- Fe<sub>6</sub>InPb<sub>5</sub> (space group Imm2, #44): PET-OMat-S (machine-learned potential) volume 19.8 Å³ per atom
- Cs<sub>2</sub>LiAuF<sub>6</sub> (space group I4/mmm, #139), +6.75% shear strain between [110] and [001]: DD-r2SCANH calculated band gap 6.16 eV
- GaAl<sub>2</sub>P<sub>3</sub> (space group I-4m2, #119): DFT-HSE06 calculated band gap 2.27 eV
- MgBeZn2Te4 (space group R3m), -2.4% biaxial strain in the (10-10) plane: DFT-HSE06 lattice constant c 41.60 Å, density 5.070 g/cm³, mean distance to the nearest neighbour 2.562 Å, shortest distance from Te to its first shell of neighbours 2.400 Å, longest distance from Te to its first shell of neighbours 2.754 Å, strain normal to the (10-10) plane 1.948 %
- BeCdSn2P4 (space group I-4): DFT-r2SCAN lattice constant a 5.637 Å, lattice constant c 11.35 Å, density 4.446 g/cm³, mean distance to the nearest neighbour 2.335 Å
- NaCu<sub>3</sub>Se<sub>2</sub> (space group P-3m1, #164): HLE17 hole mass (harmonic mean over directions) 0.829 m_e
- wurtzite beryllium oxide (space group P6<sub>3</sub>mc, #186), +3.6% uniaxial strain along [1-100], other dimensions held: DFT-r2SCAN mean distance to the nearest neighbour 1.659 Å, shortest distance from O to its first shell of neighbours 1.659 Å, longest distance from O to its first shell of neighbours 1.687 Å
- PdNiGe (space group P4/nmm, #129), +1% uniaxial strain along [001], other dimensions held: DFT-r2SCAN density of states within about 0.2 eV of the Fermi level 0.167 states/eV per atom, Drude plasma energy (mean over directions) 3.334 eV, Drude plasma energy (in the basal plane) 3.376 eV, Drude plasma energy (along c) 3.249 eV, resistivity times mean free path, ρλ (mean over directions) 28.28 10⁻¹⁶ Ω m², resistivity times mean free path, ρλ (in the basal plane) 26.76 10⁻¹⁶ Ω m²
- Hf<sub>3</sub>S<sub>5</sub>Se (space group Cm, #8): TASK hole mass (harmonic mean over directions) 0.538 m_e
- VTaO4 (space group F222): r2SCAN+rVV10 (remark: not the ground state) net moment 0.00 μB per atom
- Ga7P2As4Sb (space group R3m): DFT-PBEsol shear modulus (Hill average) 40.99 GPa, Young's modulus (Hill average) 102.6 GPa, elastic constant C11 128.8 GPa, elastic constant C12 43.21 GPa, elastic constant C13 33.72 GPa, elastic constant C33 140.7 GPa
- CaCu<sub>2</sub>SiS<sub>4</sub> (space group I-42m, #121): DFT-HSE06 lowest optical phonon at the zone centre (negative if imaginary) 69.90 cm⁻¹
- MgAuCuSn (space group F-43m, #216): DFT-PBEsol (remark: without LO-TO splitting) top optical phonon 209 cm⁻¹
- Fe3Ge (space group Fm-3m), +3% biaxial strain in the (110) plane: HISS (remark: doubtful: the cells may be in different spin or electronic states, so their differences needn't come from the stated change) density of states within about 0.2 eV of the Fermi level 0.314 states/eV per atom, spin polarisation near the Fermi level -34.16 %, largest spin moment on one atom 3.028 μB, energy relative to the unstrained cell -100.4 meV/atom, mean in-plane stress, positive in tension 1.976 GPa [measured: unstrained Fe3Ge (Pm-3m): ordered moment = 2.2 μB (for Fe, by magnetisation measurements)]
- Sr<sub>4</sub>As<sub>2</sub>HBr (space group R-3m, #166): DFT-r2SCAN static permittivity 19.5
- D022 titanium trialuminide (space group I4/mmm, #139): vdW-DF density of states within about 0.2 eV of the Fermi level 0.446 states/eV per atom, mean Fermi velocity 4.546 10⁵ m/s
- Sn5S2Te3 (space group Cm), -2% biaxial strain in the (001) plane: DFT-PBEsol (remark: doubtful: differences from other cells or methods may come from unequal k-meshes, smearings or other settings; without LO-TO splitting) top optical phonon 208 cm⁻¹
- Hg<sub>3</sub>SnSeTe<sub>3</sub> (space group P4/mmm, #123): DFT-HSE06 density of states within about 0.2 eV of the Fermi level 0.291 states/eV per atom
- Hf6ZnAg5 (space group Cmm2): PET-OMat-S (machine-learned potential) bulk modulus 112 GPa
- HfNi2Si2 (space group I4/mmm): DFT-PBEsol density of states within about 0.2 eV of the Fermi level 0.528 states/eV per atom, Drude plasma energy (mean over directions) 5.384 eV, Drude plasma energy (in the basal plane) 4.690 eV, Drude plasma energy (along c) 6.556 eV, resistivity times mean free path, ρλ (mean over directions) 9.669 10⁻¹⁶ Ω m², resistivity times mean free path, ρλ (in the basal plane) 11.80 10⁻¹⁶ Ω m²
- Cs<sub>2</sub>HfCl<sub>4</sub>Br<sub>2</sub> (space group C2/m, #12), +2% biaxial strain in the (100) plane: SCAN calculated band gap 4.09 eV
- ordered Ga<sub>0.5</sub>Al<sub>0.5</sub>P (space group P-4m2, #115), -1.6% biaxial strain in the (110) plane: DFT-r2SCAN (remark: without LO-TO splitting) top optical phonon 467 cm⁻¹
- rock-salt zinc telluride: rVV10 volume 24.9 Å³ per atom [measured: ZnTe (F-43m): volume = 28.08 Å³/atom (diffraction)]
- V<sub>2</sub>Pd<sub>5</sub>Pt (space group I4/mmm, #139): DFT-PBEsol energy of mixing from VPt3 and VPd3 in the Pm-3m structure -10.68 meV/atom, Poisson's ratio (Hill average) 0.304, longitudinal speed of sound in a polycrystal 5.432 km/s, transverse speed of sound in a polycrystal 2.883 km/s, elastic Debye temperature 396.3 K
- 2H-ScCuO<sub>2</sub> (space group P6<sub>3</sub>/mmc, #194): DFT-r2SCAN energy of formation -2.60 eV per atom
- YMoN<sub>3</sub> (space group Ama2, #40), +0.75% biaxial strain in the (010) plane: DFT-PBEsol (remark: doubtful) static permittivity 27.4
- RbK5P2 (space group P3m1), +1.5% biaxial strain in the (0001) plane: DFT (LDA) lowest optical phonon at the zone centre (negative if imaginary) 51.29 cm⁻¹
- SAt (space group P-1, #2): PET-MAD-S 1.6+D3(BJ) (machine-learned potential) lowest optical phonon at the zone centre (negative if imaginary) 52.70 cm⁻¹
- ordered In<sub>2.5</sub>Al<sub>0.5</sub>N<sub>2</sub>As (space group P3m1, #156): DFT-HSE06 volume 18.2 Å³ per atom
- Ca<sub>6</sub>PtAg (space group Amm2, #38), +2.25% uniaxial strain along [010], other dimensions held: TM density of states within about 0.2 eV of the Fermi level 0.744 states/eV per atom
- TaRuIrCu (space group Pmmm, #47): DFT-HSE06 (remark: doubtful: it includes the strain energy of another functional's geometry) energy of formation -0.35 eV per atom
- beryllium peroxide (BeO<sub>2</sub>) (space group Pa-3, #205): r2SCAN+D3(BJ) (remark: without LO-TO splitting) top optical phonon 971 cm⁻¹